Simulation summary

When zinc blende InSb (at 6 GPa) is calculated with DFT (PBEsol), the G_VRH is 20.57 GPa, the E_VRH is 56.23 GPa, the single-crystal elastic constant C11 is 87.19 GPa, the single-crystal elastic constant C12 is 61.77 GPa and the single-crystal elastic constant C44 is 28.41 GPa. As measured, InSb (ZnS type, F-43m) at ambient pressure has a C12 of 36.7 GPa (single crystal, adiabatic). As measured, InSb (cubic ZnS structure, F-43m) at ambient pressure has a C44 of 30.2 GPa. As measured, InSb (sphalerite, F-43m) at ambient pressure has a C11 of 66.9 GPa (single crystal, 300 K). As measured, InSb (zincblende, F-43m) at ambient pressure has a shear modulus of 24.2 GPa (isotropic polycrystal average) and a Young's modulus of 61.9 GPa (isotropic polycrystal average).

We ran DFT (PBE) on ZnMg2O3 (I4/mmm) and found that its electron band mass is 0.29 m0.

When TiPd3 (Pm-3m) (on the lattice of Pd3Sn) is calculated with WC, the mean Fermi speed is 2.277 10⁵ m/s.

When delta′-NbN (P6_3/mmc) (+2% biaxial strain in the (0001) plane) is calculated with r2SCAN meta-GGA (remark: without LO-TO splitting), the top zone-centre optical mode is 643 cm⁻¹.

When AlGaO3 (R3m) (-0.5% biaxial strain in the (0001) plane) is calculated with PBE+D3(BJ), the single-crystal elastic constant C33 is 73.77 GPa, the single-crystal elastic constant C44 is 42.67 GPa, the E(ε) − E(0) is 0.408 meV per atom, the mean in-plane stress (negative in compression) is -1.450 GPa, the Poisson's ratio νH in the Hill approximation is 0.305 and the polycrystalline longitudinal sound velocity is 6.073 km/s.

When LiRhIn2 (Fm-3m) is calculated with DFT (PBEsol), the ρ_calc is 8.497 g/cm^3, the average distance from each atom to its closest neighbor is 2.783 angstrom, the lattice parameter a is 6.426 angstrom and the avg. NN distance at the In site (8 neighbors) is 2.783 angstrom.

When CuTi (P4/mmm) (on the lattice of TiGa) is calculated with DFT (PBEsol), the electronic density of states near the Fermi level (within about 0.2 eV) is 1.366 states/eV per atom, the mean Fermi speed is 3.491 10⁵ m/s, the single-crystal elastic constant C11 is 77.59 GPa, the single-crystal elastic constant C12 is 93.73 GPa, the single-crystal elastic constant C13 is 81.19 GPa and the single-crystal elastic constant C33 is 130.0 GPa.

When LiI (P63mc) (+4.5% shear strain between [11-20] and [0001]) is calculated with BLYP, the E(ε) − E(0) is 1.178 meV per atom and the shear stress τ is 0.233 GPa.

When antifluorite Rb2S (Fm-3m) is calculated with DFT (PBE), the calculated band gap is 2.1 eV.

We ran DFT (PBEsol) on ZnPbSe2 (P-4m2) (remark: doubtful) and found that its ⟨ε∞⟩ is 9.205 and its mean long-wavelength refractive index is 3.034.

When SrMg2As2 (P-3m1) is calculated with DFT (PBEsol) (remark: without LO-TO splitting), the top zone-centre optical mode is 266 cm⁻¹.

When coloradoite (HgTe) is calculated with optB88-vdW, the cell volume per atom is 38 Å3/atom. When HgTe (F-43m) is measured, the volume is 33.70 Å³/atom (diffraction).

When HgCd3Te4 (P-43m) is calculated with Stillinger-Weber (force field), the cell volume per atom is 34 Å3/atom.

We ran LAK on B6O (R-3m) (-3% biaxial strain in the (0001) plane) and found that its cell volume per atom is 7 Å3/atom. Measurements on unstrained B6O (R-3m) find a volume of 7.34 Å³/atom (diffraction).

When CsBr (Pm-3m) (on the lattice of CsCl) is calculated with DFT (PBEsol), the average distance from each atom to its closest neighbor is 3.518 angstrom and the avg. NN distance at the Br site (8 neighbors) is 3.518 angstrom.

When wurtzite CdSe (P63mc) (at 3 GPa) is calculated with DFT (PBEsol), the cell volume per atom is 27 Å3/atom. Experimentally, CdSe (P63mc) at ambient pressure has a volume of 28.05 Å³/atom (diffraction).